Simulation summary

Calculations on SnSi7C8 (space group P3m1) (+2.25% shear strain between [11-20] and [0001]) with LDA yield a theoretical E$_g$ of 0.7 eV.
With HSE06@PBE, we obtain for WMoSe$_2$Te$_2$ (space group P-6m2, #187) (-2% uniaxial strain along [11-20]) a theoretical E$_g$ of 0.9 eV.
With PBEsol, we obtain for CLYC (Cs$_2$LiYCl$_6$) (+2% uniaxial strain along [110]) a theoretical E$_g$ of 4.8 eV. As measured, unstrained Cs2LiYCl6 (Fm-3m) has a band gap of 7.5 eV (estimate from optical spectroscopy).
Calculations on Cu2NiSe3 (space group P-6m2) (at 4.5 GPa) with rVV10 yield a D(E) averaged from about 0.4 eV below to about 0.4 eV above E$_F$ of 0.635 states/eV per atom, a spin polarization near the Fermi level of -11.02 % and a maximum atom-resolved spin moment of 0.319 μ_B.
With PBE+D3(BJ), we obtain for SbNbAs2Cl2 (space group P-6m2, no. 187) a cell parameter a of 3.280 angstrom, a c-axis lattice parameter of 13.58 angstrom, a mass density of 5.714 g/cm^3 and a ⟨d$_{NN}$⟩ of 2.753 angstrom.
With MACE-MPA-0 (machine-learned potential), we obtain for KCa$_4$AsO$_3$ (space group P-6m2, #187) an elastic stiffness coefficient c$_{44}$ of 12.77 GPa, a Poisson's ratio (Hill) of 0.321, a speed of sound (longitudinal, polycrystalline) of 4.960 km s⁻¹, a transverse acoustic velocity v$_T$ in polycrystalline form of 2.546 km s⁻¹ and a θ$_D$^el of 293.4 K.
With WC, we obtain for Pd2PtNi5 (space group Cmmm) a D(E) averaged from about 0.2 eV below to about 0.2 eV above E$_F$ of 1.575 states/eV per atom, a spin polarization near the Fermi level of -70.95 % and a maximum atom-resolved spin moment of 0.770 μ_B.
With PBE, we obtain for LiIn$_2$ (space group P-3m1, #164) a mass density of 5.673 g/cm^3, a ⟨d$_{NN}$⟩ of 2.989 angstrom, a cell parameter a of 3.331 angstrom, a c-axis lattice parameter of 7.207 angstrom and a mean distance between the indium site and the 12 closest atoms of 3.228 angstrom.
Calculations on ordered W$_{0.5}$Mo$_{0.5}$O$_3$ (space group Pm, #6) (-2% biaxial strain in the (001) plane) with PBE0@PBE yield a theoretical lowest direct bandgap of 4.173 eV.
Calculations on In$_6$P$_5$As (space group P3m1, #156) with vdW-DF-C09 yield an E$_{form}$ of -0.2 eV per atom.
With PBE, we obtain for CdZnSn$_2$O$_6$ (space group R3, #146) (+1.5% shear strain between [11-20] and [0001]) a ⟨d$_{NN}$⟩ of 2.086 angstrom, a minimum distance from O to its nearest neighbors of 2.060 angstrom and a distance from O to its farthest first-shell neighbor of 2.403 angstrom.
Calculations on ordered Cd$_{0.5}$Zn$_{0.5}$S (space group P3m1, #156) (+3% biaxial strain in the (0001) plane) with PBEsol yield an electron effective mass m* of 0.14 m_e.